Calculated properties

- ordered Si0.5Ge0.5 (P63/mmc, no. 194): PW91 average DOS within approximately ±0.2 eV of the Fermi level 0.365 states/eV per atom
- Mo3Sb2 (R-3m), at 6 GPa: RPBE average DOS within approximately ±0.2 eV of the Fermi level 0.758 states/eV per atom
- Ru3CoTiSi10 (R3m, no. 160), on the lattice of TiCoNi3Si10: vdW-DF average DOS within approximately ±0.4 eV of the Fermi level 0.451 states/eV per atom
- cubic SrTiO3 (Pm-3m): DFT (PBE) (remark: without LO-TO splitting) top zone-centre optical mode 509 cm-1 [measured: highest zone-centre phonon 546 cm⁻¹ (cubic perovskite, earlier experimental reports)]
- ordered Hf0.5Ti0.5SiO4 (I-4m2, no. 119): DFT (PBEsol) theoretical E_g 2.65 eV
- ordered Mg0.25Cd0.5Zn0.25S (P3m1, no. 156): revPBE atomic volume 24.8 Å^3/atom
- rock-salt CaSe (Fm-3m), +3.38% shear strain between [001] and [110]: DFT (r2SCAN) theoretical lowest direct band-gap energy E_dir 3.375 eV [measured: unstrained CaSe (NaCl structure, Fm-3m): smallest direct gap 4.9 eV (2 K, at X)]
- Sn5Zn3O8 (P4mm, no. 99): PBE+D3(BJ) D_calc 5.630 g/cm³, mean nearest-neighbour (NN) spacing 2.144 angstrom, length of lattice vector a 3.889 angstrom, lattice constant c 17.89 angstrom, average of the 4 shortest interatomic distances from the Zn site 2.007 angstrom
- graphane (CH) (P-3m1, no. 164): PBE+D3(BJ) static dielectric constant 3.5
- SnHfCd2O6 (P4/mmm, no. 123): DFT (PBE) D_calc 7.569 g/cm³, mean nearest-neighbour (NN) spacing 2.194 angstrom, length of lattice vector a 4.091 angstrom, lattice constant c 8.103 angstrom, average of the 12 shortest interatomic distances from the Cd site 2.883 angstrom
- Pb2SnCdLi2 (R3m, no. 160): DFT (r2SCAN) average DOS within approximately ±0.2 eV of the Fermi level 0.304 states/eV per atom
- AlFe3Mo3Ge (Pm, no. 6): DFT (PBE) E_form 0.00 eV per atom